tetragonal ZnCdMg₂O₄ (P4/mmm), biaxial ε∥ = -1.5%, (001) plane by HSE → theoretical band gap 1.82 eV
trigonal WVSe₂S₂ (P3m1) by DFT-LDA → density of states within about 0.2 eV of the Fermi level 0.593 states/eV per atom
hexagonal MoSiC₂ (P6₃mc) by GGA-PBE → density of states within about 0.2 eV of the Fermi level 0.357 states/eV per atom
hexagonal In₂MgGeO₆ (P6̄m2), at 6 gigapascals by LAK → theoretical smallest direct gap 1.035 eV
monoclinic TlCo₂Tb₂ (C2/c) by GGA-PBE → energy of formation -0.20 eV per atom
monoclinic AlGa₂In₃As₆ (C2) by PET-OMat-S (machine-learned potential) (remark: without LO-TO splitting) → top optical phonon 317 cm⁻¹
CuAu-I ordered GaInAs₂ (P4̄m2), biaxial ε∥ = -1.5%, (001) plane by HSE → theoretical smallest direct gap 0.449 eV [observed: unstrained Ga0.5In0.5As (alloy, F-43m): band gap = 0.75 eV]
CaCO3 (Pnma), +1% biaxial strain in the (010) plane by GGA-PBE → mean electron mass 1.41 electron masses
VSnSe4, sheet, -2% uniaxial strain along a shortest lattice vector by GGA-PBEsol → theoretical band gap 0.00 eV
WSeTe, two-dimensional (2D) nanosheet, +1.6% equibiaxial in-plane strain by SevenNet-l3i5 (machine-learned potential) → energy relative to the unstrained cell 6.269 meV/atom, mean in-plane stress, positive in tension 1.794 N/m
cubic BiPbGeTaO₆ (F4̄3m) by PET-OMat-S (machine-learned potential) → volume 15.5 Å³ per atom
trigonal Au₃RbSe₂ (P3̄m1), uniaxially strained by +0.75% along [0001] by GW (G₀W₀@PBE) → theoretical smallest direct gap 2.632 eV
Pb₂SSe, two-dimensional (2D) nanosheet, +1.5% equibiaxial in-plane strain by GLLB-SC → theoretical band gap 2.48 eV
monoclinic Al₃GaN₄ (Pm), biaxial ε∥ = +2%, (010) plane by GGA-PBEsol (remark: without LO-TO splitting) → top optical phonon 703 cm⁻¹
orthorhombic Zr₂CN (Pmmn) by GGA-PBEsol → volume 12.3 Å³ per atom
BaSrTi2O6 (P4/mmm) by GGA-PBE → mean electron mass 0.59 electron masses
cubic perovskite NbEuO₃ by DFT-LDA (remark: doubtful) → density of states within about 0.2 eV of the Fermi level 0.305 states/eV per atom, spin polarisation near the Fermi level 18.09 %
KBBF (Be₂KBO₃F₂), biaxial ε∥ = -1.5%, (0001) plane by r²SCAN → mean electron mass 0.59 electron masses
ilmenite-type manganese metagermanate (R3̄), biaxial ε∥ = +1.6%, (0001) plane by GGA-PBEsol → strain normal to the (0001) plane -1.434 %
HfZrO4 (Cmmm), +3% biaxial strain in the (001) plane, other dimensions held by GGA-PBEsol → theoretical smallest direct gap 3.405 eV
rhombohedral Nb₂Ru₃N₅ (R3̄m) by PET-OMat-S (machine-learned potential) → shear modulus (Hill average) 66.87 GPa, Young's modulus (Hill average) 186.1 GPa, elastic constant C11 441.0 GPa, elastic constant C12 225.9 GPa, elastic constant C13 240.5 GPa, elastic constant C33 317.7 GPa
tetragonal BiCuCs₂Cl₆ (P4/mmm) by GGA-PBE → theoretical band gap 0.00 eV
SnSi4Ge5 (I-4m2) by PET-OMat-S (machine-learned potential) → shear modulus (Hill average) 43.86 GPa, Young's modulus (Hill average) 107.4 GPa, elastic constant C11 129.7 GPa, elastic constant C12 21.97 GPa, elastic constant C13 43.18 GPa, elastic constant C33 107.8 GPa
β′-ZnAg, biaxial ε∥ = -0.75%, (001) plane by PET-OMat-S (machine-learned potential) → volume 16.1 Å³ per atom [observed: unstrained ZnAg (Pm-3m): volume = 15.72 Å³/atom (diffraction)]
Y2NClI2 (P-4m2) by GGA-PBEsol → hole mass (harmonic mean over directions) 0.412 m_e
monoclinic TiHfSi₂ (P2₁/m), (001) plane strained biaxially by +2.4%, remaining dimensions unchanged by WC → density of states within about 0.2 eV of the Fermi level 0.299 states/eV per atom
monoclinic Ti₂GeSi₃ (P2/c) by r²SCAN → lattice constant a 4.837 Å, lattice constant b 8.326 Å, lattice constant c 4.932 Å, density 4.842 g/cm³, mean distance to the nearest neighbour 2.554 Å, β of the conventional cell 119.3 °
tetragonal PdRuCr₆N₂ (P4/mmm) by GGA-PBE → theoretical band gap 0.00 eV
trigonal LuScAl₂O₆ (P3m1) by GGA-PBE → volume 12.1 Å³ per atom
cubic anhydrous zinc sulfate (F4̄3m) by GGA-PBE → energy of formation -1.33 eV per atom [observed: ZnSO4 (orthorhombic, Pnma): formation enthalpy = -980 kJ/mol]
L12 Pt₃V by MACE-MPA-0 (machine-learned potential) → bulk modulus 256 GPa
Ta2AsP (Imm2), +2.25% uniaxial strain along [100], other dimensions held by PET-MAD-S 1.6 (machine-learned potential) → energy relative to the unstrained cell 7.942 meV/atom, uniaxial stress, positive in tension 6.731 GPa